We ran rev-vdW-DF2 on Pb₆PAs₃ (No. 166) (+0.5% biaxial strain in the (0001) plane) (remark: doubtful: the k-mesh, or the interpolation on it, may be too coarse) and found that its density of states at the Fermi level is 0.181 states/eV per atom.
We ran SCAN on a nanosheet of Bi₂Te₃ (+1% biaxial strain in its plane) and found that its ionization energy is 5.58 eV.
When double perovskite Ca₂TiSiO₆ (+1.5% biaxial strain in the (001) plane) is calculated with r²SCAN+D3(BJ), the volume is 10.3 Å³/atom. Experimentally, unstrained Ca2TiSiO6 (Fm-3m) has a volume of 10.17 Å³/atom (diffraction).
When BaSrNb₂O₆ (No. 123) (+4.5% shear strain between [110] and [001]) is calculated with GGA-PBEsol, the density of states within about 0.2 eV of the Fermi level is 0.249 states/eV per atom, the energy relative to the unstrained cell is 6.061 meV/atom and the shear stress is 3.241 GPa.